Computed values

According to PET-OMAD-S (machine-learned potential), InAl3P3Sb (Pmm2) (-3% biaxial strain in the (001) plane) has a volume of 22.9 Å³/atom.

At the DFT (PBEsol) level, InGa₃AlSb₅ (R3m) (ε_biax = -2% in the (0001) plane) shows a volume of 29.0 Å³/atom.

According to rev-vdW-DF2, SbSeCl (P63mc) has a volume of 28.3 Å³/atom.

According to r2SCAN meta-GGA, YCuSnS₃ (P2₁/m) has a volume of 22.1 Å³/atom.

According to DFT-LDA, SrPtWO6 (P312) has a volume of 13.5 Å³/atom.

At the DFT (PBEsol) level, Mg₄SeTe₃ (Cmmm) shows a volume of 24.4 Å³/atom.

According to HSE06 hybrid DFT, CaIrPtSi2 (I-4m2) has a volume of 16.6 Å³/atom.

According to r2SCAN+rVV10, TaF2Cl2 (P2/c) (at 4.5 GPa) has a volume of 16.3 Å³/atom.

According to r2SCAN+rVV10, MoAuSe₄ (P2/m) has a volume of 22.6 Å³/atom.

According to MACE-MPA-0 (machine-learned potential), Nb₂AsP (R3m) has a volume of 16.4 Å³/atom.

According to r2SCAN+rVV10, B2 VRu (ε_biax = +3% in the (110) plane) has a volume of 13.7 Å³/atom. In the lab, unstrained VRu (Pm-3m) shows a volume of 13.50 Å³/atom (diffraction).

At the r2SCAN+SOC level, Ba₂AuIn₃ (Cm) shows a volume of 30.9 Å³/atom.

According to DFT-LDA, Ti₃MoSi₂ (Fmm2) has a volume of 14.4 Å³/atom.

According to r2SCAN-L, LuRh₂PtB (P4/mmm) has a volume of 14.9 Å³/atom.

At the HSE06 hybrid DFT level, LaNiZnAl (R3m) shows a volume of 20.1 Å³/atom.

At the BLYP level, AgCu₂Al (P4/mmm) shows a volume of 14.9 Å³/atom.